compound & symmetry & case & functional & remark & result & observed \\
\hline
Y$_3$AgPd$_2$Si$_2$Ge & Amm2 & - & LDA & - & electronic DOS in a window of about ±0.4 eV centered on the Fermi energy 0.525 states/eV per atom & - \\
Hf$_2$ZnIn intermetallic & - & (110) slab, ca. 8 Å thick, outermost indium exchanged for gallium & LDA & - & electronic DOS in a window of about ±0.2 eV centered on the Fermi energy 0.867 states/eV per atom & - \\
lithium tantalum oxide Li$_3$TaO$_4$ & C2/m & - & r²SCAN & - & computed max. energy gap near E$_F$ 3.175 eV; computed electronic gap between occupied and empty levels 3.175 eV & Li3TaO4 (alloy, Fm-3m): band gap 4.65 eV \\
La4Po3Te & Pm-3m & - & PBEsol & - & ΔE$_f$ -1.34 eV atom⁻¹ & - \\
yttrium scandium aluminum oxide Y$_2$ScAlO$_6$ & R-3 & (11-20) slab, d$_{slab}$ = 10.9 Å & r²SCAN & - & computed energy gap 4.24 eV & - \\
CoPtCu$_2$ intermetallic & P4mm & (110) slab, d$_{slab}$ = 3.8 Å & HISS & doubtful: it includes the strain energy of another functional's geometry & surface energy γ 1.72 J/m^2 & - \\
zirconium titanium tungsten nitride ZrTi$_2$WN$_2$ & Amm2 & (010) slab, d$_{slab}$ = 3.5 Å & PBEsol+DMFT & - & largest local d moment surviving at long times in the paramagnet 0.125 μB; maximum short-time (τ = 0) d-shell moment 1.534 μB; quasiparticle mass renormalization 1.098 & - \\
YCu3P2 & P-3m1 & Zn substituting for Cu (7-fold site), 16.7% Zn & r²SCAN & - & electronic DOS in a window of about ±0.4 eV centered on the Fermi energy 0.235 states/eV per atom & - \\